Calculated properties

fluorite-type MgF2 in Fm-3m, at 4 GPa / PBE0 / calculated minimum direct band gap: 10.44 eV [experimental value: MgF2 (P42/mnm) at ambient pressure: band gap 12.4 eV (reflectance)]
CdZn$_2$S$_2$Se in Imm2 / HSE06@PBE / calculated minimum direct band gap: 2.211 eV
Pb$_2$BiNbO$_6$ in Pmm2 / HSE06@PBE / calculated minimum direct band gap: 2.654 eV
ordered MoSSe$_{0.5}$Te$_{0.5}$ in P3m1 / GW (G0W0@PBEsol) / calculated minimum direct band gap: 1.456 eV